Formula	Space group	Case	Functional	Remark	VBM depth below vacuum [eV]	measured
3C-SiC	-	(110)-oriented surface, film thickness: 9.2 Å, termination: H	PBE+D3(BJ)	-	5.11	-
wurtzite InSb	No. 186	(10-10)-oriented surface, 16.1-Å-thick slab	HSE06	-	4.88	InSb (F-43m): ionisation energy = 4.77 eV (photothreshold)
Bi4Se3Te3	P2/m	sheet, 1 layer	LDA	-	5.85	-
Ga5AsSb4	Cm	(010) surface, 4.3 Å film	LDA	-	4.92	-
ordered InP0.5As0.25Sb0.25	No. 8	(010)-oriented surface, 4.4-Å-thick slab	r2SCAN	-	5.37	-
ordered Cd0.5Hg0.5S	-	(11-20)-oriented slab, approximately 8 Å thick, with Te on the outermost S sites	HSE06	-	5.95	-
Ge2Sb2S5	No. 164	two-dimensional crystal, layer count 2	PBE	-	5.37	-
B3 AlP	-	(110)-oriented surface, 11.7-Å-thick slab	HSE06	-	6.22	-
α-Sn	-	(110)-oriented surface, film thickness: 11.8 Å, termination: H	AM05	-	4.38	-
ordered AlTe0.5Se0.5	No. 160	two-dimensional crystal, layer count 3	PBE+D3(BJ)	doubtful	5.29	-
Rb2PdC2	No. 164	(11-20)-oriented surface, 10.9-Å-thick slab	LDA	-	2.67	-
layered α-LiAlO2	-	(11-20)-oriented surface, 8.4-Å-thick slab	r2SCAN+D4	-	6.09	-
ordered Sn0.5Si0.5O2	No. 113	(100)-oriented surface, 4.5-Å-thick slab	PBEsol+D3(BJ)	-	7.88	-
β-GaSe	No. 194	two-dimensional crystal, layer count 2	LDA	-	5.65	GaSe (P-6m2): ionisation energy = 5.4 eV (ultraviolet photoemission in ultrahigh vacuum)
ordered AlP0.5As0.5	No. 160	(11-20)-oriented surface, 7.9-Å-thick slab	HSE06@PBE	-	5.95	-
beta-Si3N4	No. 176	(0001)-oriented surface, 5.8-Å-thick slab	LDA	-	6.48	-
ZnPS3	No. 12	two-dimensional crystal, layer count 2	PBE+D3(BJ)	-	6.00	-
SiS2	No. 14	two-dimensional crystal, 1L nanosheet	PBE+D3	-	6.20	-
ordered Cd0.75Zn0.25O	No. 12	(010)-oriented surface, 8.2-Å-thick slab	r2SCAN0+D4	doubtful: the step to a band edge, which was taken from another method's bands, may not hold here	5.83	-
YZnAsO	No. 129	(100)-oriented surface, 4.0-Å-thick slab	LDA	-	4.46	-
rhombohedral Sb	-	(11-20)-oriented surface, 6.6-Å-thick slab	optB88-vdW	-	4.82	-
NaSnN	No. 186	(11-20)-oriented surface, 8.3-Å-thick slab	PBEsol	-	3.46	-
YScInN3	No. 107	(110)-oriented surface, 4.7-Å-thick slab	PBEsol	-	3.62	-
ordered Mg0.5Zn0.5O	No. 156	(11-20)-oriented surface, 4.9-Å-thick slab	HSE06@PBE	-	7.12	-